Simulation summary

tetragonal Nb1 O4 Y1 [P-4m2], 8 GPa / MACE-MPA-0 (machine-learned potential) / average volume per atom: 11.3 Å³ per atom; vs experiment: Nb1 O4 Y1 (C2/c) at ambient pressure: volume 12.22 Å³/atom (diffraction)
monoclinic Cu3 In2 Sn2 [C2/m] / PET-OMat-S (machine-learned potential) (remark: doubtful) / average volume per atom: 20.0 Å³ per atom
cubic O2 Ru1 [Pa-3] / GFN1-xTB (tight binding) / average volume per atom: 9.7 Å³ per atom; vs experiment: O2 Ru1 (P42/mnm): volume 10.45 Å³/atom (diffraction)
cubic ordered Sn0.5Si0.5O2 [F-43m], 2 GPa / MACE-MPA-0 (machine-learned potential) / average volume per atom: 22.5 Å³ per atom
monoclinic ordered PdGe0.5Si0.5 [P2_1], biaxially strained by +1.2% in the (001) plane / PET-OMat-S (machine-learned potential) / average volume per atom: 15.6 Å³ per atom
orthorhombic ordered Mg0.5Zn0.5O [Pmn2_1], biaxially strained by -0.5% in the (001) plane / rigid-ion Morse (force field) / average volume per atom: 12.4 Å³ per atom
monoclinic Al4 O8 Sn1 [C2/m], biaxially strained by +1.5% in the (001) plane / SevenNet-0 (machine-learned potential) / average volume per atom: 11.1 Å³ per atom
HgSO4 [F-43m] / r²SCAN / average volume per atom: 25.0 Å³ per atom; vs experiment: HgSO4 (Pmn21): volume 12.59 Å³/atom (diffraction)
orthorhombic ordered PbTe0.5S0.5 [Fmmm], 4 GPa / PBEsol / average volume per atom: 25.4 Å³ per atom
rhombohedral K3 Rb1 Se1 Te4 [R3m] / MACE-MPA-0 (machine-learned potential) / average volume per atom: 45.4 Å³ per atom
SiO2 [Pna21], -0.8% uniaxial strain along [001] / BKS (force field) (remark: doubtful: it relaxed to a cell whose proportions differ from the given one's by over 8%) / average volume per atom: 14.8 Å³ per atom; vs experiment: unstrained SiO2 (P3221): volume 12.56 Å³/atom (diffraction)
tetragonal Hf1 O6 Pb2 Ti1 [P4mm] / PET-OMat-S (machine-learned potential) / average volume per atom: 13.9 Å³ per atom
Ba2ZrTiO6 [P4/mmm], +1.5% uniaxial strain along [001] / LDA / average volume per atom: 13.5 Å³ per atom
trigonal ordered Ge0.5Si4.5C [P3m1], biaxially strained by +1.5% in the (0001) plane / PET-MAD-S 1.6 (machine-learned potential) / average volume per atom: 17.5 Å³ per atom
InGaAl4N6 [P3m1], at 5 GPa / PET-OMat-S (machine-learned potential) / average volume per atom: 11.3 Å³ per atom
cubic Sn1 Ti3 [Pm-3m], -1.5% strain applied along the [001] axis / PBE / average volume per atom: 18.0 Å³ per atom